- iridium (Ir): LDA density of states within about 0.2 eV of the Fermi energy 0.881 states/eV per atom, mean carrier speed at the Fermi energy 8.165 10⁵ m/s, intraband plasma frequency ω_p (isotropic average) 10.95 eV, orientationally averaged ρλ figure of merit 3.607 10⁻¹⁶ Ω m² [expt.: Ir (Fm-3m): product of resistivity and mean free path 3.8 10⁻¹⁶ Ω m² (film, 295 K, by Fuchs' model, Fuchs-Sondheimer fit of resistivity against thickness)]
- YBi2O4Cl (P4/mmm): HSE06@PBE theoretical min. direct gap 2.770 eV
- ordered Mg0.5Zn0.5Se (P3m1, #156): PBEsol electron effective mass m* 0.13 m_e
- TiCu (Pnma, #62): PBEsol volume per atom 13.9 Å³ per atom [expt.: TiCu (P4/mmm): volume 14.08 Å³/atom (diffraction)]
- L10 PtZn (P4/mmm): PET-OMAD-S (machine-learned potential) C44 80.13 GPa, ν (Hill average) 0.340, polycrystalline longitudinal sound velocity 4.221 km s⁻¹, v_t (polycrystal) 2.081 km s⁻¹, Debye temperature derived from elastic moduli 289.0 K
- TaTiGe2Si2 (F222, #22): r2SCAN (remark: without LO-TO splitting) highest-frequency Γ mode without LO–TO splitting 365 cm^-1
- gallium phosphide (GaP), under 1 GPa: PBEsol volume per atom 19.9 Å³ per atom [expt.: GaP (F-43m) at ambient pressure: volume 20.24 Å³/atom (diffraction)]
- aluminum antimonide (AlSb), +2.25% strain along the [111] axis, no transverse cell relaxation: PET-OMat-S (machine-learned potential) strain energy E_s 4.508 meV per atom, uniaxial stress σ (positive in tension) 2.081 GPa
- galena (lead sulfide), under 3 GPa: PBE volume per atom 25.7 Å³ per atom [expt.: PbS (Fm-3m) at ambient pressure: volume 25.86 Å³/atom (120 K, diffraction)]
- white tin (tin): WC bulk resistivity × MFP, basal plane 7.988 10⁻¹⁶ Ω m², ρλ along the c-axis 9.263 10⁻¹⁶ Ω m²
- NiAs-type IrSn (P63/mmc): PBEsol bulk resistivity × MFP, basal plane 9.989 10⁻¹⁶ Ω m², ρλ along the c-axis 14.72 10⁻¹⁶ Ω m²
- CsBiSe2 (R-3m, #166): PBEsol K_0 35 GPa
- Ta2WN3 (P-62m): PBEsol C33 645.9 GPa, C44 163.6 GPa, intraband plasma frequency ω_p (isotropic average) 4.464 eV, ħω_p,ab 3.907 eV, Drude plasma energy ħω_p along the c axis 5.408 eV, orientationally averaged ρλ figure of merit 11.82 10⁻¹⁶ Ω m²
- Li2CN2 (I4/mmm): GW (G₀W₀@PBE) theoretical min. direct gap 5.910 eV
- rock-salt SrS (Fm-3m), +2.4% biaxial strain in the (001) plane: PBEsol ν (Hill average) 0.211, polycrystalline longitudinal sound velocity 4.911 km s⁻¹, v_t (polycrystal) 2.972 km s⁻¹, Debye temperature derived from elastic moduli 323.4 K
- half-Heusler lithium zinc nitride: PBEsol (remark: without LO-TO splitting) highest-frequency Γ mode without LO–TO splitting 480 cm^-1
- zinc oxide (ZnO), -1.6% (0001) biaxial strain: PBE volume per atom 12.1 Å³ per atom [expt.: unstrained ZnO (P63mc): volume 11.90 Å³/atom (293 K, diffraction)]
- lanthanum scandate (LaScO3) (P-6m2, #187), lattice parameters set to LaYO3 values: GW (G₀W₀@PBE) theoretical min. direct gap 3.333 eV [expt.: unstrained LaScO3 (Pnma): band gap 6.0 eV (onset of optical conductivity)]
- MoW3 (Fm-3m): EAM (force field) volume per atom 15.9 Å³ per atom
- Ta (Im-3m): PBEsol volume per atom 17.6 Å³ per atom [expt.: volume 18.06 Å³/atom (diffraction)]
- CsCl-type YMg: PBEsol density of states within about 0.2 eV of the Fermi energy 1.240 states/eV per atom, mean carrier speed at the Fermi energy 2.918 10⁵ m/s, intraband plasma frequency ω_p (isotropic average) 3.784 eV, orientationally averaged ρλ figure of merit 11.17 10⁻¹⁶ Ω m²
- strontium monosilicide (SrSi) (Cmcm, #63): PBEsol density of states within about 0.2 eV of the Fermi energy 0.388 states/eV per atom, intraband plasma frequency ω_p (isotropic average) 2.567 eV, orientationally averaged ρλ figure of merit 33.73 10⁻¹⁶ Ω m²
- RbLuSe2 (R-3m): PBEsol ΔH_f -1.68 eV atom⁻¹
- potassium auride oxide (K3AuO) (Pm-3m, #221), under 3 GPa: r2SCAN lattice constant a 5.046 Å, density ρ 4.269 g cm⁻³, mean nearest-neighbour distance 2.732 Å, min. K–1NN distance 2.523 Å, longest K–neighbour distance in the first coordination sphere 2.523 Å, volume strain ε_V -10.13 % [expt.: K3AuO (Pm-3m) at ambient pressure: a = 5.24 Å (diffraction)]
- α-gallium oxide, under 3 GPa: PBE volume per atom 10.1 Å³ per atom [expt.: Ga2O3 (C2/m) at ambient pressure: volume 10.44 Å³/atom (273 K, diffraction)]
- In2AlN3 (I-4m2), +2.4% uniaxial strain along [001]: r2SCAN theoretical min. direct gap 0.829 eV
- chalcopyrite lithium gallium telluride (I-42d, #122), under 2 GPa: PET-OMAD-S (machine-learned potential) Hill-averaged shear modulus G_H 13.82 GPa, Hill-averaged Young's modulus 36.98 GPa, C11 50.22 GPa, C12 29.48 GPa, C13 33.10 GPa, C33 51.92 GPa
- GaAl2AsP2 (P3m1): PBE volume per atom 21.7 Å³ per atom
- CsCl-type RuSi (Pm-3m), -1.5% uniaxial strain along [110]: PET-OMAD-S (machine-learned potential) strain energy E_s 2.395 meV per atom, uniaxial stress σ (positive in tension) -4.187 GPa
- MgO (Fm-3m), -1.2% biaxial strain in the (001) plane: r2SCAN+D3(BJ) strain energy E_s 3.481 meV per atom, mean in-plane stress σ_∥ (positive = tensile) -4.922 GPa
- barium bromide (BaBr2) (Pnma, #62), lattice parameters set to BaCl2 values: PBEsol electron effective mass m* 0.55 m_e
- AlB2-type lutetium diboride: r2SCAN lowest optical phonon frequency at Γ (imaginary shown as negative) 356.5 cm^-1, phonon-limited basal-plane resistivity at 300 K 10.14 μΩ-cm, phonon contribution to the c-axis resistivity at 300 K 10.41 μΩ-cm, dimensionless electron–phonon coupling λ_el-ph 0.371, average distance an electron travels between collisions at 300 K 11.95 nm